DFT results

1. hexagonal PdSe (#194): WC volume 18.0 Å^3/atom [measured: PdSe (P42/mbc): volume = 19.50 Å³/atom (153 K, diffraction)]
2. rhombohedral In4Al3P7 (#160): GFN1-xTB (tight binding) volume 24.2 Å^3/atom
3. tetragonal NaNbO3 (#127): GGA-PBE volume 12.2 Å^3/atom [measured: NaNbO3 (Pbcm): volume = 11.88 Å³/atom (diffraction)]
4. monoclinic CoNiAu2Sn4 (#10): GGA-PBEsol volume 19.1 Å^3/atom
5. chalcopyrite CuGaSe2, -1.6% biaxial strain in the (001) plane: GGA-PBEsol volume 21.2 Å^3/atom [measured: unstrained CuGaSe2 (I-42d): volume = 21.76 Å³/atom (293 K, diffraction)]
6. rhombohedral Al2PAs (#160): r2SCAN+D3(BJ) volume 21.5 Å^3/atom
7. hexagonal Cs3CuS (#194): SevenNet-l3i5 (machine-learned potential) (remark: doubtful: it relaxed to a cell whose proportions differ from the given one's by over 8%) volume 54.5 Å^3/atom
8. Ba2LaRuO6 (P-1): GGA-PBEsol volume 15.4 Å^3/atom [measured: volume = 15.59 Å³/atom (diffraction)]
9. orthorhombic AuAg2Sn3 (#42): GGA-PBEsol volume 21.2 Å^3/atom
10. defect chalcopyrite HgGa2Se4 (I-4): PET-MAD-S 1.6 (machine-learned potential) volume 26.2 Å^3/atom
11. SrInVO4 (I4mm), at 2.5 GPa: r²SCAN (remark: doubtful: the cells may be in different spin or electronic states, so their differences needn't come from the stated change) volume 12.9 Å^3/atom
12. orthorhombic Co3Pd (#44), no spin: GGA-PBE volume 11.7 Å^3/atom
13. B2 AuMg (Pm-3m): GGA-PBE volume 18.0 Å^3/atom [measured: volume = 17.48 Å³/atom (diffraction)]
14. romarchite (SnO): rev-vdW-DF2 volume 17.9 Å^3/atom [measured: volume = 18.13 Å³/atom (296 K, diffraction)]
15. cubic CsH (#221): GGA-PBEsol volume 25.8 Å^3/atom [measured: CsH (Fm-3m): volume = 32.40 Å³/atom (diffraction)]
16. cubic ZrIn (#221): vdW-DF-cx volume 21.9 Å^3/atom